Computed values

GaAlTe$_3$ [Cc, no. 9] was studied in HSE06, where its computed least direct gap equals 1.84 eV.
Ga3AlP4 [P-43m] was studied in HSE06, where its computed least direct gap equals 2.30 eV and its computed band gap with spin-orbit coupling equals 2.25 eV.
Within HSE06, CuMnInSe$_3$ [Cm, no. 8] is found to have a computed least direct gap of 1.32 eV.
BaCaGa$_4$O$_8$ [Imm2, no. 44] was studied in HSE06, where its computed least direct gap equals 4.92 eV, its computed band gap with spin-orbit coupling equals 4.91 eV, its density equals 4.93 g/cm³ and its energy above competing phases equals -8 meV/atom.
Within HSE06, PbSnTe$_2$ [R$\bar{3}$m, no. 166] is found to have a computed least direct gap of 0.66 eV.
Within HSE06+D3, Ag2CdSiTe3Se [Cm] is found to have a computed least direct gap of 1.26 eV, a computed band gap with spin-orbit coupling of 1.11 eV, a density of 5.96 g/cm³ and an energy above competing phases of 46 meV/atom.
Tl$_6$MgCl$_8$ [Fm$\bar{3}$m, no. 225] was studied in HSEsol, where its computed least direct gap equals 3.23 eV, its computed band gap with spin-orbit coupling equals 3.02 eV, its density equals 5.17 g/cm³ and its energy above competing phases equals 15 meV/atom.
zinc nitride [Ia$\bar{3}$, no. 206] was studied in HSE06, where its computed least direct gap equals 0.92 eV. In experiments on Zn3N2 (Ia-3), the band gap is 0.99 eV (film, optical gaps extrapolated to remove the Moss-Burstein shift).
BiTiNbO6 [Pna21] was studied in HSE06, where its computed least direct gap equals 3.74 eV, its computed band gap with spin-orbit coupling equals 3.62 eV, its density equals 6.69 g/cm³ and its energy above competing phases equals 24 meV/atom.
CuGeAsS [Pca21] was studied in HSE06, where its computed least direct gap equals 1.25 eV.
Within HSE06, NaTbSi$_2$O$_6$ [P$\bar{1}$, no. 2] (remark: 4f levels left out) is found to have a computed least direct gap of 6.05 eV.
Ba2MnRuO6 [C2/m] was studied in HSE06, where its computed least direct gap equals 2.02 eV, its density equals 6.58 g/cm³ and its energy above competing phases equals -6 meV/atom.
Li$_2$In$_2$SiSe$_6$ [Cc, no. 9] was studied in r2SCAN, where its computed least direct gap equals 1.99 eV. When it is measured, the band gap is 2.54 eV (powder).
Th2S3-type titanium sesquioxide was studied in HSEsol, where its computed least direct gap equals 0.96 eV, its density equals 5.50 g/cm³ and its energy above competing phases equals 8 meV/atom. Measurements on Ti2O3 (R-3c) find a density of 4.486 g/cm³ (298 K).
In$_4$AsP$_3$ [Amm2, no. 38] was studied in HSE06, where its computed least direct gap equals 1.10 eV and its computed band gap with spin-orbit coupling equals 1.04 eV.
LiIn(IO$_3$)$_4$ [P$\bar{1}$, no. 2] was studied in HSE06, where its computed least direct gap equals 4.72 eV and its computed band gap with spin-orbit coupling equals 4.65 eV. As measured, LiIn(IO3)4 (P-1) has a band gap of 4.27 eV (optical diffuse reflectance).